Calculated properties

[optB88-vdW] Ta2AlC MAX phase [P63/mmc, #194]: bulk elastic modulus = 195 GPa; vs experimental value: bulk modulus = 251 GPa (MAX phase)
[PBE0] rock-salt LiCl [Fm-3m]: bulk elastic modulus = 34 GPa; vs experimental value: bulk modulus = 29.8 GPa (rocksalt, 293 K)
[r2SCANh] 312 MAX phase Ti3GeC2: bulk elastic modulus = 193 GPa; vs experimental value: bulk modulus = 186 GPa (300 K, ultrasonic pulse echo)
[B3LYP] AlB2-type TaB2 [P6/mmm]: bulk elastic modulus = 304 GPa; vs experimental value: bulk modulus = 336.3 GPa (AlB2-type hexagonal, powder, equation of state from high-pressure X-ray diffraction)
[HSE] alpha-boron suboxide: bulk elastic modulus = 241 GPa; vs experimental value: bulk modulus = 228 GPa
[PBE0] B2 cesium bromide: bulk elastic modulus = 13 GPa; vs experimental value: bulk modulus = 16.7 GPa
[revPBE, Reuss's bound, as under hydrostatic pressure] AgAuTe4 [P2/c, #13]: bulk elastic modulus = 17 GPa; vs experimental value: bulk modulus = 41.1 GPa (low-pressure monoclinic P2/c, single crystal, 300 K, high-pressure XRD)
[LDA] perovskite potassium cobalt fluoride [Pm-3m, #221]: bulk elastic modulus = 101 GPa; vs experimental value: bulk modulus = 78.7 GPa (adiabatic)
[r2SCAN+D3] cubic magnesium germanide: bulk elastic modulus = 58 GPa; vs experimental value: bulk modulus = 54.6 GPa (single crystal, from measured single-crystal elastic constants)
[PBE+U, Reuss's bound, as under hydrostatic pressure] BiMn2O5 [Pbam]: bulk elastic modulus = 115 GPa; vs experimental value: bulk modulus = 138 GPa (synchrotron powder XRD in diamond anvil cell)
[revTPSS] rock-salt strontium telluride [Fm-3m, #225]: bulk elastic modulus = 33 GPa; vs experimental value: bulk modulus = 40 GPa (powder, high-pressure X-ray diffraction)
[PET-OMAD, Reuss's bound at 300 K, on a structure that the potential relaxed and DFT didn't] B1 calcium oxide: bulk elastic modulus = 105 GPa; vs experimental value: bulk modulus = 111 GPa (lime, 298 K, isothermal)
[vdW-DF3-opt2] AlB2-type vanadium diboride [P6/mmm, #191]: bulk elastic modulus = 291 GPa; vs experimental value: bulk modulus = 262 GPa (high-pressure X-ray diffraction)
[revTPSS, Reuss's bound, as under hydrostatic pressure] alpha-bismuth selenide: bulk elastic modulus = 14 GPa; vs experimental value: bulk modulus = 32.9 GPa (powder, equation-of-state fit)
[vdW-DF2] ZrSiO4 [I41/amd]: bulk elastic modulus = 194 GPa; vs experimental value: bulk modulus = 233.3 GPa (zircon, 293 K, resonant ultrasound spectroscopy)
[HSE] γ-germanium nitride: bulk elastic modulus = 259 GPa; vs experimental value: bulk modulus = 295 GPa (powder, high-pressure equation of state)